Simulation summary

| crystal | space group | system | functional | remark | result | experimental value |
|---|---|---|---|---|---|---|
| tetragonal ordered W0.5Mo0.5O3 | P4cc | tantalum dopant on a molybdenum site, 1 out of 4 | PET-OMAD-S (machine-learned potential) | - | substitution energy -1.57 eV | - |
| antifluorite Li2Te | Fm-3m | (111) surface, 3.7 Å film | HSE06@PBE | - | ionization potential 5.18 eV | - |
| rhombohedral antimony selenide | - | two-dimensional (2D) nanosheet, 1-layer slab | HSE06 | - | calculated band gap 1.04 eV | bulk Sb2Se3 (Pnma): band gap = 1.18 eV (298 K) |
| Ga2SeS | P63mc | sheet, 3 layers | r2SCAN+D3(BJ) | - | calculated band gap 1.86 eV | - |
| cubic RuRhAgAl | F-43m | iron dopant on a ruthenium site, 1 out of 8 | LAK | doubtful: it includes the strain energy of another functional's geometry | substitution energy -0.45 eV | - |
| rhombohedral CoPtSi4 (11-20) surface | R-3m | film thickness 5.8 Å | PBEsol | - | density of states within about 0.2 eV of the Fermi level 0.498 states/eV per atom | - |
| orthorhombic In4Se3 (tetraindium triselenide) | Pnnm | - | LDA | - | lattice constant a 12.12 Å; lattice constant b 14.70 Å; lattice constant c 4.093 Å; density 6.343 g/cm³; mean distance to the nearest neighbour 2.692 Å; shortest distance between two atoms 2.621 Å | a = 12.308 Å (single crystal, single-crystal X-ray diffraction, on the paper's own axes) |
| In2AsP | P3m1 | - | PBEsol | - | highest zone-centre vibration of the computed cell 317.7 cm⁻¹ | - |